When Al2SbI (space group P-6m2) is calculated with rev-vdW-DF2, the density is 3.780 g/cm³, the mean distance to the nearest neighbour is 2.813 Å, the lattice constant a is 3.946 Å, the lattice constant c is 19.72 Å and the mean distance from the Al site to its first shell of neighbours is 2.808 Å. We ran r2SCAN+D3(BJ) on ordered In0.5Ga0.5S (space group No. 187) and found that its hole mass (harmonic mean over directions) is 0.465 m_e. We ran PBEsol on hcp Cu ((0001) biaxial strain, ε = +1.6%) (remark: doubtful) and found that its mean in-plane stress, positive in tension is 4.706 GPa. When ordered InAs0.5Sb0.5 (space group No. 115) is calculated with PET-MAD-S 1.6 (machine-learned potential), the shear modulus (Hill average) is 21.92 GPa, the Young's modulus (Hill average) is 57.20 GPa, the elastic constant C11 is 82.88 GPa, the elastic constant C12 is 23.67 GPa, the elastic constant C13 is 39.60 GPa and the elastic constant C33 is 67.86 GPa. We ran PBE on ZrTi2Si2Ge (space group No. 65) (uniaxial ε_[100] = +1.5%, ε⊥ = 0) and found that its mean distance to the nearest neighbour is 2.648 Å, its shortest distance from Si to its first shell of neighbours is 2.603 Å and its longest distance from Si to its first shell of neighbours is 3.050 Å. When LuYGa2O6 (space group No. 44) is calculated with PBEsol (remark: without LO-TO splitting), the highest zone-center phonon is 700 cm⁻¹. When In2PSb (space group R3m) is calculated with PBEsol, the formation energy is -0.08 eV per atom. Measurements on unstrained AlAs (F-43m) find a shear modulus of 44 GPa and a Young's modulus of 116 GPa. We ran PBEsol on WZ AlAs (same cell size and shape as GaAs) and found that its hole mass (harmonic mean over directions) is 0.288 m_e, its shear modulus (Hill average) is 38.02 GPa, its Young's modulus (Hill average) is 97.74 GPa, its elastic constant C11 is 132.3 GPa and its elastic constant C12 is 54.31 GPa. We ran PBE on ordered Ta0.5Nb0.5C (space group No. 166) and found that its volume is 11.2 Å³ per atom. We ran PET-OMat-S (machine-learned potential) on La2ScFeO6 (space group No. 148) (remark: without LO-TO splitting) and found that its highest zone-center phonon is 633 cm⁻¹. We ran HSE06@PBE on cubic CsPbI3 and found that its calculated smallest direct gap is 1.961 eV. When Sc2CuSiN4 (space group No. 187) is calculated with PBEsol, the formation energy is -0.83 eV per atom. As measured, LaS (Fm-3m) has a volume of 25.08 Å³/atom (diffraction). We ran r2SCAN on rock salt LaS and found that its volume is 25.5 Å³ per atom. As measured, Pt (Fm-3m) has a volume of 15.09 Å³/atom (diffraction). When face-centered cubic Pt is calculated with GFN1-xTB (tight binding), the volume is 17.3 Å³ per atom. When RuFe (space group Cmmm) is calculated with SevenNet-l3i5 (machine-learned potential), the lowest optical phonon at the zone centre (negative if imaginary) is -88.79 cm⁻¹. When Pb3Si (space group No. 156) is calculated with PBE+D3, the volume is 36.8 Å³ per atom. When Hf2VTiO8 (space group No. 25) is calculated with PBEsol, the largest spin moment on one atom is 0.823 μB. We ran PBE+D3(BJ) on FeTaS4 (space group P-6m2) and found that its magnetic moment is 0.24 μB per atom. When ordered Sn0.125Si0.875 (space group No. 215) is calculated with PBE0@PBE, the calculated smallest direct gap is 1.275 eV. We ran r2SCAN on NiCr3C4 (space group Pmmm) and found that its density of states within about 0.2 eV of the Fermi level is 0.364 states/eV per atom, its spin polarisation near the Fermi level is 42.16 % and its largest spin moment on one atom is 1.811 μB. When Mo2IrCo (space group No. 156) is calculated with PBEsol, the volume is 13.9 Å³ per atom. When ordered LiTa0.5Nb0.5O3 (space group No. 146) (+1.6% strain applied along the [11-20] axis) is calculated with GLLB-SC, the calculated band gap is 5.98 eV. When BaPb2Sn3O9 (space group No. 123) ((001) in-plane biaxial strain of +3%, no out-of-plane cell relaxation) is calculated with PBE, the mean in-plane stress, positive in tension is 8.414 GPa. When HfMoSi2C4 (space group No. 156) ((0001) biaxial strain, ε = -1%) is calculated with PBE, the volume is 12.3 Å³ per atom. When ZrNb3Si4 (space group No. 47) is calculated with PBEsol, the formation energy is -0.45 eV per atom. We ran PBE on Ba2Hf2N3F3 (space group P-4m2) and found that its calculated smallest direct gap is 2.271 eV. We ran PBEsol on ordered Sn0.2Ge0.8Te (space group No. 8) (-1.2% strain applied along the [100] axis) and found that its energy relative to the unstrained cell is 0.585 meV/atom. When IrNi3Si4 (space group Cc) is calculated with PBEsol, the volume is 12.5 Å³ per atom. We ran PBEsol on LaAs (space group F-43m) and found that its shear modulus (Hill average) is 2.41 GPa, its Young's modulus (Hill average) is 7.09 GPa and its energy relative to the rocksalt structure is 570.5 meV/atom. We ran r2SCAN on ordered Na1.5Li0.5O (space group No. 224) (remark: doubtful) and found that its hole mass (harmonic mean over directions) is 4.543 m_e. We ran LAK on NiAs-type MoN (-4.5% strain applied along the [0001] axis) and found that its density of states within about 0.2 eV of the Fermi level is 0.440 states/eV per atom and its mean Fermi velocity is 7.035 10⁵ m/s. When NiIn2 (space group No. 164) is calculated with PBEsol, the density is 8.484 g/cm³, the mean distance to the nearest neighbour is 2.625 Å, the lattice constant a is 3.188 Å, the lattice constant c is 6.410 Å and the mean distance from the Ni site to its 6 nearest neighbours is 2.625 Å.